Computed values

When As2S3 (phase not stated) is measured, the smallest direct gap is 2.9 eV (single crystal, optical absorption and reflectivity).
Q: What does HSE06+D3(BJ) give for arsenic(III) sulfide (Pnma, No. 62)?
A: The theoretical minimum vertical band gap is 1.879 eV.

Task: estimate the HSEsol result for Mg$_2$Ir$_2$P (P4/mbm, No. 127).
Answer: cell volume per atom 15.7 A^3/atom

Q: What does PET-OMat-S (machine-learned potential) give for Ca$_2$LaTaSe$_6$ (R$\bar{3}$, No. 148)?
A: The cell volume per atom is 29.2 A^3/atom.

Q: What does DFT (r2SCAN) give for Hf$_3$PtAl$_3$Si$_2$ (P$\bar{6}$2m, No. 189)?
A: The DOS near E$_F$ (about ±0.2 eV) is 0.691 states/eV per atom.

As measured, unstrained ZnMoO4 (P-1) has a volume of 14.27 Å³/atom (diffraction).
Task: estimate the PET-OMAD-S (machine-learned potential) result for ZnMoO4 (P21/c) (-1.5% biaxial strain in the (001) plane).
Answer: cell volume per atom 25.6 A^3/atom

Q: What does hybrid DFT (HSE06) give for Mg$_2$Zn$_4$Se$_3$S$_2$Te (P1, No. 1)?
A: The directionally averaged hole effective mass (harmonic mean) is 0.411 m_0, the Hill shear modulus is 23.93 GPa, the VRH-averaged elastic modulus E is 63.10 GPa, the maximum zone-centre vibrational frequency of the computational cell is 341.2 cm-1, the enthalpy of mixing ΔH$_{mix}$ from the P3 end members Mg$_2$Zn$_4$S$_5$Te and Mg$_2$Zn$_4$Se$_5$Te is 6.277 meV atom⁻¹ and the Poisson's ratio from the Hill-averaged bulk and shear moduli is 0.318.

Q: What does DFT-PBEsol give for CaAg5 (F-43m) (remark: without LO-TO splitting)?
A: The maximum zone-center phonon frequency (no LO-TO splitting) is 251 cm-1.

Q: What does DFT-PBEsol give for BeZnS$_2$ (P$\bar{4}$m2, No. 115)?
A: The static k value is 8.3.